{"compound": "Ba2S6Sc2Sr", "space_group": "I4mm, tetragonal", "method": "GGA-PBE", "orientationally averaged effective hole mass (harmonic average) [m0]": 0.612}
{"compound": "AsMg6P3", "space_group": "R-3m, rhombohedral", "method": "GGA-PBE", "orientationally averaged effective hole mass (harmonic average) [m0]": 0.520}
{"compound": "MoNbReS6", "space_group": "Cm, monoclinic", "system": "sheet, 2 layers", "method": "GGA-PBE", "orientationally averaged effective hole mass (harmonic average) [m0]": 1.387}
{"compound": "Sc2AlN3", "space_group": "C2/m", "method": "GGA-PBE", "orientationally averaged effective hole mass (harmonic average) [m0]": 0.418, "Hill shear modulus [GPa]": 146.2, "polycrystalline Young's modulus (Hill) [GPa]": 355.2, "ν (Hill average)": 0.214, "polycrystalline P-wave velocity [km/s]": 9.845}
{"compound": "orthorhombic GeS", "space_group": "Pnma", "method": "GLLB-SC", "orientationally averaged effective hole mass (harmonic average) [m0]": 0.507, "lab value": "hole mass = 1.59 m_e (orthorhombic layered, along b, 77 K, ARPES)"}
{"compound": "SeTe3Zn4", "space_group": "P-43m, cubic", "method": "GGA-PBEsol", "orientationally averaged effective hole mass (harmonic average) [m0]": 0.181, "Hill shear modulus [GPa]": 24.63, "polycrystalline Young's modulus (Hill) [GPa]": 64.01, "C11 [GPa]": 74.22, "C12 [GPa]": 42.75, "C44 [GPa]": 33.25}
{"compound": "Hf2O8SnZr", "space_group": "Pmmm, orthorhombic", "method": "GGA-PBEsol", "orientationally averaged effective hole mass (harmonic average) [m0]": 1.796, "Hill shear modulus [GPa]": 98.56, "polycrystalline Young's modulus (Hill) [GPa]": 256.4, "max. Γ phonon freq. (computed cell) [cm^-1]": 782.8, "energy relative to the composition-weighted average of HfSnO4 and HfZrO4 in their Pmmm forms [meV atom⁻¹]": 2.200, "ν (Hill average)": 0.300}
{"compound": "HfO9Si3Sr", "space_group": "P-6c2, hexagonal", "method": "GGA-PBEsol", "orientationally averaged effective hole mass (harmonic average) [m0]": 2.827}
{"compound": "AlGa2In2P5", "space_group": "R3m, rhombohedral", "method": "DFT-LDA", "orientationally averaged effective hole mass (harmonic average) [m0]": 0.199}
{"compound": "AlNbO4", "space_group": "Cmc21, orthorhombic", "method": "WC", "remark": "doubtful", "orientationally averaged effective hole mass (harmonic average) [m0]": 1.447}
{"compound": "GeO", "space_group": "P4/nmm, tetragonal", "system": "sheet, 5 layers", "method": "r2SCAN+rVV10", "orientationally averaged effective hole mass (harmonic average) [m0]": 1.258}
{"compound": "Al5N6Sc", "space_group": "P31m, trigonal", "method": "DFT-LDA", "remark": "doubtful", "orientationally averaged effective hole mass (harmonic average) [m0]": 1.211}